DFT results

When tetragonal GaCd2AgTe4 (#121) is calculated with r²SCAN+rVV10, the Pugh's ratio B/G is 3.00, the longitudinal sound velocity v_L is 3.35 km/s, the transverse sound velocity is 1.61 km/s, the Debye-averaged speed of sound is 1.81 km/s, the θ_D is 169 K and the minimum lattice thermal conductivity is 0.36 W/m·K.

We ran HSE on monoclinic strontium ferrate(IV) (#12) and found that its computed bandgap energy is 0.0 eV. Experiment gives SrFeO3 (Pm-3m) a band gap of 0.0 eV (film, ellipsometry).

We ran r²SCAN on CaPdAlSi2 (I-4m2) and found that its average Bader volume per Ca atom is 13.2 Å3, its average Bader volume per Pd atom is 21.5 Å3, its average Bader volume per Al atom is 7.3 Å3 and its average Bader volume per Si atom is 22.9 Å3.

When monoclinic MoWMg2O6 (#14) is calculated with r²SCAN+U, the first-order pressure coefficient of the electronic gap is -2.7 meV/GPa, the computed slope of E_g versus the natural logarithm of volume is 0.52 eV, the computed rate of change of the minimum vertical gap with the natural logarithm of volume is 0.52 eV, the logarithmic derivative of the magnetic moment with respect to volume is 0.09 and the incompressibility K is 191 GPa.

We ran r²SCAN on Pd3In2 (P63/mmc) and found that its electric field gradient V_zz at Pd is -7.11 ×10²¹ V/m², its electric field gradient asymmetry η at the palladium nucleus is 0.59, its absolute value of the nuclear quadrupole coupling constant of palladium is 113 MHz and its highest Pd NQR frequency is 32.1 MHz.

We ran r²SCAN on triclinic HgPSe2S (#2) and found that its E_g (r2SCAN, no SOC) is 1.66 eV.

When CaPbSn2S4 (P2/m) is calculated with r²SCAN+rVV10, the per-atom electron population of the occupied Pb(6s) states is 1.9, the DOS-weighted average of E − E_VBM over occupied Pb 6s states is -8.07 eV, the per-atom electron population of the occupied Pb(6p) states is 1.6, the per-atom electron population of the occupied Sn(5s) states is 1.9, the DOS-weighted average of E − E_VBM over occupied Sn 5s states is -6.16 eV and the per-atom electron population of the occupied Sn(5p) states is 1.6.

When triclinic C12H16BN6NaS3 (#2) is calculated with HSE, the computed min. direct gap is 4.21 eV and the computed E_g^SOC is 4.21 eV.

We ran r²SCAN on tetragonal rubidium strontium fluoride (#127) and found that its enthalpy of formation is -3.6 eV/atom.

We ran r²SCAN on trigonal IrNi2 (#164) and found that its intraband plasma frequency is 6.67 eV, its rms Fermi velocity ⟨v_F²⟩^(1/2) is 4.48 ×10⁵ m/s, its interconnect figure of merit ρλ is 6.09 ×10⁻¹⁶ Ω m², its ħω_p,min is 5.82 eV, its maximum plasma energy ħω_p is 7.06 eV and its product of bulk resistivity and mean free path (ρ_0λ) along the optimal axis is 5.50 ×10⁻¹⁶ Ω m².

We ran HSE on rhombohedral CoNiLa2O6 (#148) and found that its computed bandgap energy is 1.3 eV.

When trigonal Ga2ZnLa3 (#164) is calculated with r²SCAN, the CIE 1976 lightness is 83, the CIELAB a* (+ red, − green) is -5, the b* value is 2 and the chroma in the CIE L*a*b* colour space is 5.

We ran r²SCAN on triclinic CuGd3O6 (#2) and found that its maximum sphere-projected spin moment is 6.85 μB.

When Rh2Ir3 (I4/mmm) is calculated with r²SCAN, the CIE 1976 lightness is 91, the CIELAB a* (+ red, − green) is -1, the b* value is 1 and the chroma in the CIE L*a*b* colour space is 1.

We ran r²SCAN on NbNi2Rh (P4/mmm) and found that its first-neighbor distance r(Nb–Rh) is 2.61 angstrom and its shortest Ni–Ni bond length is 2.61 angstrom.

We ran r²SCAN on hexagonal AuHf4PN2 (#187) and found that its interband ε_2 at 3 eV is 11 and its interband ε_2 at 5 eV is 5.5.

We ran r²SCAN on monoclinic Pt3RuV (#12) and found that its computed E_g^SOC is 0.00 eV.

We ran r²SCAN on monoclinic Sn4Pt3Ir (#10) and found that its enthalpy of formation is -0.5 eV/atom.

When CuSeF6 (P-1) is calculated with r²SCAN+U, the first-neighbor distance r(Cu–F) is 1.90 angstrom and the first-neighbor distance r(Se–F) is 1.92 angstrom.

When hexagonal Ga3Hf10Sb3 (#189) is calculated with r²SCAN, the enthalpy of formation is -0.6 eV/atom.

We ran r²SCAN+rVV10 on struvite (NH4MgPO4·6H2O) and found that its conduction-band effective mass along c is 0.51 m₀, its effective electron mass in the a direction is 0.51 m₀ and its m_e*[010] is 0.52 m₀.

When orthorhombic BiLa3S6 (#36) is calculated with r²SCAN+SOC, the bandgap (r2SCAN, SOC included) is 1.61 eV.

When tetragonal Ni2EuP2 (#139) is calculated with r²SCAN+U, the mean combined spin moment of each Eu atom and the polarization it induces is 6.95 μB.

We ran r²SCAN on tetragonal SnGa4Au3Ba2 (#115) and found that its optical dielectric constant (real part, 633 nm) is -5.7 and its imaginary part of the relative permittivity at 633 nm is 19.